| compound | space group | system | measured | method | remark | result |
|---|---|---|---|---|---|---|
| A15 AuNb3 | - | under uniaxial strain of +4.5% in the [110] direction | - | LDA | - | DOS within ~0.2 eV of E_F 1.380 states/eV per atom |
| MoWSi4 | C2/m | under uniaxial strain of -2% in the [100] direction | - | PBEsol | - | calculated E_gap 0.00 eV |
| Mo5W | P4/mmm | under uniaxial strain of -0.8% in the [001] direction | - | MACE-MPA-0 (machine-learned potential) | - | volume 15.7 A^3/atom |
| SnHfS2Se2 | C2 | - | - | GLLB-SC | - | electron effective mass 0.59 m₀ |
| W3V2N5 | P-6m2 | - | - | rSCAN | - | DOS within ~0.2 eV of E_F 0.364 states/eV per atom |
| Cr4ZrN5 | I4/mmm | - | - | PET-OMat-S (machine-learned potential) | - | formation energy -0.66 eV atom⁻¹ |
| NaMgAs | P4/nmm | -0.75% biaxial strain in the (001) plane | - | PBEsol | - | (001) out-of-plane strain 0.444 % |
| Fe3TiMg2O8 | C2/c | - | - | PBE+U | - | volume 11.2 A^3/atom |
| K2NiF4 | I4/mmm | - | volume = 15.06 Å³/atom (diffraction) | PBEsol | - | volume 14.7 A^3/atom |
| InB5P6 | P-62m | at a pressure of 2 GPa | - | LDA | doubtful: the gap is so narrow that the bands may be crossed or inverted | calculated E_gap 0.03 eV |
| MoHfN | Pm | - | - | LDA | - | DOS within ~0.4 eV of E_F 0.500 states/eV per atom |
| LaScAl2O6 | P4/mmm | at 10 GPa | - | PBE | - | volume 10.0 A^3/atom |